Simulation summary

TlB3O5 (P212121) was studied in HSE06 hybrid DFT, where its calculated bandgap energy equals 5.16 eV. Ta3B (P-3m1) was studied in r2SCAN meta-GGA, where its calculated bandgap energy equals 0.00 eV. Within r2SCAN meta-GGA, AgInS2 (R3m) is found to have a calculated bandgap energy of 1.01 eV. As measured, AgInS2 (tetragonal chalcopyrite-type) has a band gap of 1.87 eV. Within r2SCAN meta-GGA, Zn2Ga2O5 (R3m) is found to have a calculated bandgap energy of 1.69 eV. Within r2SCAN meta-GGA, NiMnO3 (R3c) is found to have a calculated bandgap energy of 0.43 eV. Measurements on NiMnO3 (rhombohedral, R-3) find a band gap of 2.2 eV (nanostructure, UV-visible absorption). Within r2SCAN meta-GGA, ZrTa2C2 (P-3m1) is found to have a calculated bandgap energy of 0.00 eV. CoAlB3O7(OH) (Fmm2) was studied in r2SCAN meta-GGA, where its calculated bandgap energy equals 2.26 eV. Within r2SCAN+rVV10, MgSiO2(TeO3) (Pbcn) is found to have a calculated bandgap energy of 4.21 eV. Within HSE06 hybrid DFT, NiCO3 (P6322) is found to have a calculated bandgap energy of 4.41 eV. Na2OsF7 (P63mc) was studied in r2SCAN meta-GGA, where its calculated bandgap energy equals 1.98 eV. Ba3N10 (C2/m) was studied in r2SCAN meta-GGA, where its calculated bandgap energy equals 0.00 eV. Zn3O2 (R-3m) was studied in r2SCAN meta-GGA, where its calculated bandgap energy equals 0.00 eV. Within r2SCAN meta-GGA, NaZnBi6 (R3m) is found to have a calculated bandgap energy of 0.00 eV. Within HSE06 hybrid DFT, ReN2 (C2/m) is found to have a calculated bandgap energy of 0.00 eV. Li5NbO4 (C2/c) was studied in r2SCAN meta-GGA, where its calculated bandgap energy equals 0.13 eV. Within HSE06+D3, MnAuNbS4 (P3m1) is found to have a calculated bandgap energy of 0.00 eV. Within r2SCAN meta-GGA, FeNi2Pt2 (Cmmm) is found to have a calculated bandgap energy of 0.00 eV. InNbO3 (P21/c) was studied in r2SCAN meta-GGA, where its calculated bandgap energy equals 0.71 eV. Within r2SCAN meta-GGA, Sc2WN4 (R-3) is found to have a calculated bandgap energy of 2.51 eV. Rh2Se3 (R-3) was studied in HSE06 hybrid DFT, where its calculated bandgap energy equals 0.00 eV. Within HSE06 hybrid DFT, Ca3ScPS3 (P4/mmm) is found to have a calculated bandgap energy of 0.80 eV. Within HSE06 hybrid DFT, ferroelectric LiTaO3 (R3c) is found to have a calculated bandgap energy of 5.43 eV. Measurements on LiTaO3 (R3c) find a band gap of 4.7 eV. Within r2SCAN meta-GGA, PaSc2C2 (P-3m1) is found to have a calculated bandgap energy of 0.00 eV. Within r2SCAN+rVV10, WS2 (P-62c) is found to have a calculated bandgap energy of 1.41 eV. When WS2 (2H, P63/mmc) is measured, the band gap is 1.35 eV (single crystal, 300 K, indirect, optical absorption). Sb2Si3S6 (P-1) was studied in DD-RSH-CAM with spin-orbit coupling, where its calculated bandgap energy equals 1.69 eV. WC (Fm-3m) was studied in r2SCAN meta-GGA, where its calculated bandgap energy equals 0.00 eV. Experimentally, it has a band gap of 0 eV (cubic, a metal, no gap). MgScAlO4 (R3m) was studied in HSE06 hybrid DFT, where its calculated bandgap energy equals 6.11 eV. Within GW (G0W0 from HSE06), KTlBiF6 (Pmmm) is found to have a calculated bandgap energy of 4.80 eV. Within r2SCAN meta-GGA, Sc2ZrO5 (P-1) (no spin) is found to have a calculated bandgap energy of 4.36 eV. AgCrS2 (P63mc) was studied in HSE06 hybrid DFT, where its calculated bandgap energy equals 2.01 eV. Within r2SCAN+U, Mg4VO5 (C2/c) is found to have a calculated bandgap energy of 2.72 eV. CoGaSn2Sb3 (P1) was studied in r2SCAN+rVV10, where its calculated bandgap energy equals 0.00 eV.